Computed values

Q: What does DFT-r2SCAN give for the (11$\bar{2}$) surface of triclinic Hf$_{3}$TiO$_{8}$ (space group P$\bar{1}$, No. 2)?
A: The surface formation energy is 1.3 J/m2.

Task: estimate the r²SCAN, with independent particles result for monoclinic LiPd$_{5}$ (space group C2/m, No. 12).
Answer: k$_{film}$(248 nm) 2.11 and Re(ñ) of the film at 248 nm 1.23

Task: estimate the HSE06, on the structure from r²SCAN+rVV10, of the electrons alone, at long wavelengths result for monoclinic CdAlSbS (space group Cc, No. 9).
Answer: HSE06 birefringence 0.050 and n (HSE06) 2.807

Task: estimate the DD-r²SCANH with spin-orbit coupling result for tetragonal Ga$_{2}$SiS (space group I$\bar{4}$2d, No. 122).
Answer: calculated bandgap 2.2 eV

Task: estimate the r²SCAN+rVV10 result for triclinic ZnHPO$_{4}$·H$_{2}$O (space group P$\bar{1}$, No. 2).
Answer: formation enthalpy -1.7 eV/atom

Q: What does DFT-r2SCAN give for the (131) surface of orthorhombic FePt$_{5}$ (space group Cmmm, No. 65)?
A: The E$_{vac}$ − E$_{F}$ is 5.4 eV.

Q: What does DFT-r2SCAN give for tetragonal FeCrTeO$_{6}$ (space group P4$_{2}$nm, No. 102)?
A: The net magnetic moment μ is 0.2 μ_B/atom.

Task: estimate the DFT-HSE06 result for monoclinic Ga$_{2}$Te$_{2}$Se (space group Cc, No. 9).
Answer: calculated bandgap 1.9 eV
As measured, Ga2Te2Se (defect zincblende, vacancies without long-range order, F-43m) has a band gap of 1.27 eV (optical transmission and reflectance).

Task: estimate the DFT-r2SCAN result for LiGaO2 (space group Pna21).
Answer: static k value 7
In experiments on LiGaO2 (Pna21), the static permittivity is 8.5 (for longitudinal-wave transducer element).

Q: What does DFT-HSE06 give for Ag2CdSnTe3S (space group Cm)?
A: The calculated direct band gap is 0.66 eV and the calculated band gap including spin-orbit coupling is 0.54 eV.

Task: estimate the DFT-r2SCAN result for rhombohedral HfZr$_{3}$N$_{4}$ (space group R$\bar{3}$m, No. 166).
Answer: ω$_{log}$ (r2SCAN) 27.8 meV, r2SCAN London penetration depth λ$_{L}$ in the clean limit 33 nm, ξ$_{clean}$ (r²SCAN) 55 nm, Fermi-surface variation of the superconducting energy gap Δ calculated with r2SCAN 45 % and r2SCAN product λ⟨ω²⟩ of EPC constant and mean square phonon frequency 1183 meV²

Task: estimate the G0W0 from r²SCAN result for hexagonal BaPd$_{3}$Au$_{2}$ (space group P6/mmm, No. 191).
Answer: excited-electron lifetime at 2 eV from one-shot GW 10.4 fs, electron inelastic mean free path λ at 2 eV in the G0W0 approximation 6.7 nm, electron inelastic mean free path λ at 5 eV in the G0W0 approximation 1.9 nm, G0W0 hole lifetime at 2 eV 2.3 fs and hole λ$_{inel}$ (2 eV, G₀W₀) 0.5 nm

Q: What does r²SCANh give for MgInGaO4 (space group R3m)?
A: The formation enthalpy is -2.3 eV/atom.

Task: estimate the DFT-r2SCAN result for tetragonal Ag$_{6}$CdGa (space group P4/mmm, No. 123).
Answer: modulus of rigidity 22 GPa and Young's modulus E 62 GPa

Q: What does DFT-r2SCAN give for rhombohedral MgAg$_{3}$In$_{3}$ (space group R3m, No. 160)?
A: The formation enthalpy is -0.1 eV/atom.

Task: estimate the DFT-r2SCAN result for Li2GeO3 (space group C2/c).
Answer: net magnetic moment μ 0.0 μ_B/atom